compound  space group  system  functional  remark  mean atomic volume [A^3/atom]  experimental value
Ta2VSi6  C222  -  DFT-PBE  -  14.2  -
Cd$_2$AsCl  P3m1, no. 156  -  DFT-PBEsol  -  28.8  -
CuO  P6$_3$mc, no. 186  -  MACE-MPA-0 (machine-learned potential)  doubtful: it relaxed to a cell whose proportions differ from the given one's by over 8%  11.5  CuO (C2/c): volume = 10.13 Å³/atom (diffraction)
Al2 Lu1 O6 Y1  P-3m1  -  DFT-PBEsol  -  11.5  -
InGa3As4  P-43m  -  DFT-PBE  -  25.2  -
epsilon-Ag$_3$Sn  -  -0.8% uniaxial strain along [001]  DFT-PBE  -  19.4  unstrained Ag3Sn (Pmmn): volume = 18.49 Å³/atom (diffraction)
LaScO$_3$  P3m1, no. 156  -  DFT-PBEsol  -  13.6  LaScO3 (Pnma): volume = 13.31 Å³/atom (diffraction)
ordered MgSn$_{0.5}$Si$_{0.5}$N$_2$  I$\bar{4}$, no. 82  -0.8% uniaxial strain along [001]  PET-OMAD-S+D3(BJ) (machine-learned potential)  -  12.0  -
InGa$_2$Al$_3$P$_6$  P31m, no. 157  -  MACE-MPA-0 (machine-learned potential)  -  21.8  -
Sn  P6$_3$/mmc, no. 194  -  GFN1-xTB (tight binding)  -  34.5  Sn (I41/amd): volume = 27.06 Å³/atom (298 K, diffraction)
Co$_2$HfSi$_2$  I4/mmm, no. 139  -  DFT-r2SCAN  -  13.2  -
Ti$_2$Ta$_2$NbCo$_5$  P4/mmm, no. 123  -3% biaxial strain in the (110) plane  PET-OMAD-S (machine-learned potential)  -  12.9  -